Simulation summary

r2SCANh run on Ti15OsS32 in C2/m finished: density = 3.42 g/cm³, energy above competing phases = 47 meV/atom
r2SCAN+U run on MgVO3 in Cmcm finished: volume = 13.9 Å³ per atom [experimental value: MgVO3 (Cmmm): volume = 13.88 Å³/atom (diffraction)]
DFT-r2SCAN run on KNa2NiO2 in I4/mmm (remark: the magnetic order is undecided) finished: net moment = 0.00 μB per atom
G0W0 from r2SCAN (with r2SCAN's spin-orbit coupling added) run on GeAsSe in Pnna finished: calculated least direct gap by G0W0 with spin-orbit coupling = 2.62 eV, calculated excess of the least direct gap over the band gap by G0W0 with spin-orbit coupling = 0.10 eV
r2SCAN+rVV10 run on NaIn in Fd-3m finished: energy of formation = -0.24 eV per atom
r2SCAN+rVV10 run on CoHg8As7P8 in P1 finished: density = 7.26 g/cm³, energy above competing phases = 184 meV/atom, cohesive energy = 2.43 eV/atom
DFT-r2SCAN run on BaTh31 in Pm-3m finished: volume = 32.4 Å³ per atom
DFT-HSE06 run on Nb3Sb5O15 in Pnc2 finished: calculated band gap = 2.72 eV
DFT-r2SCAN run on HP-Bi2O3 finished: net moment = 0.00 μB per atom
DFT-r2SCAN run on pyrochlore Bi2Ti2O7, (331) surface plane (remark: perhaps lowered by a distortion) finished: surface energy = 0.76 J/m²
DFT-r2SCAN run on Mn7InN2 in P4/mmm finished: bulk modulus = 108 GPa
r2SCAN+rVV10 run on β-GaS, (0001) surface plane finished: semilocal electron affinity = 3.95 eV, semilocal ionisation energy = 5.67 eV [experimental value: GaS (P63/mmc): ionisation energy = 6.5 eV]
DFT-r2SCAN run on CaF2-type CoSi2 finished: density = 5.10 g/cm³, energy above competing phases = -81 meV/atom, cohesive energy = 5.08 eV/atom, states at Fermi level = 0.32 per eV per atom [experimental value: density = 4.95 g/cm³ (cubic), cohesive energy = 341.1 kcal/mol (latent heat of sublimation)]
DFT-r2SCAN run on Sr3WO6 in P21/c finished: density = 6.11 g/cm³, energy above competing phases = 6 meV/atom, cohesive energy = 6.03 eV/atom
G0W0 with spin-orbit coupling run on Mg2ZnS3 in Fdd2 finished: calculated band gap = 4.83 eV
r2SCANh run on SrBe8Cd7Sn16P32 in P-4 finished: calculated band gap with spin-orbit coupling = 1.63 eV, density = 4.38 g/cm³, energy above competing phases = 62 meV/atom